Calculated properties

AgNiTi4 [P4/mmm] (+1% (110) biaxial strain) was studied in r2SCAN+rVV10, where its atomic volume equals 15.8 Å³/atom. Au3Ni4Cr [I4/mmm] was studied in DFT (r2SCAN) (remark: doubtful), where its atomic volume equals 13.6 Å³/atom. Within DFT (PBEsol), HgCd3SeTe3 [P3m1] is found to have an atomic volume of 32.8 Å³/atom. Cd4GeSiO8 [P2/m] was studied in hybrid DFT (HSE06), where its atomic volume equals 11.2 Å³/atom. Al8Fe4Hf [I4/mmm] (at 5 GPa) was studied in DFT (PBEsol), where its atomic volume equals 13.2 Å³/atom. Ga4Fe5Mn [P4/mmm] was studied in PET-OMat-S (machine-learned potential), where its atomic volume equals 11.8 Å³/atom. La4O3 [I4/mmm] was studied in OFR2, where its atomic volume equals 19.3 Å³/atom. MnFePtNi [P4mm] was studied in MACE-MPA-0 (machine-learned potential) (remark: not the ground state), where its atomic volume equals 13.5 Å³/atom. Within GAM, GaIn7Sb5As3 [P3m1] (at 8 GPa) is found to have an atomic volume of 29.7 Å³/atom. Hf3FeIr2 [P4/mmm] (-1.2% biaxial strain in the (001) plane) was studied in DFT (r2SCAN), where its atomic volume equals 16.6 Å³/atom. Fe2HfYCGe2 [Cm] was studied in DFT (PBEsol), where its atomic volume equals 14.6 Å³/atom. Within PET-OMat-S (machine-learned potential), Al2LiAgTe4 [I-4] is found to have an atomic volume of 31.0 Å³/atom. Ni4CoFe5 [Cmmm] was studied in SevenNet-l3i5 (machine-learned potential), where its atomic volume equals 11.3 Å³/atom. Within MACE-MPA-0 (machine-learned potential), Ni2Pt2W [C2/m] is found to have an atomic volume of 13.8 Å³/atom. Zn5Cd3Se4Te4 [R3m] (-1.5% strain applied along the [0001] axis) was studied in DFT (r2SCAN), where its atomic volume equals 27.7 Å³/atom. TaN [P6_3mc] was studied in DFT (PBEsol), where its atomic volume equals 12.8 Å³/atom. Measurements on TaN (P6/mmm) find a volume of 11.31 Å³/atom (diffraction).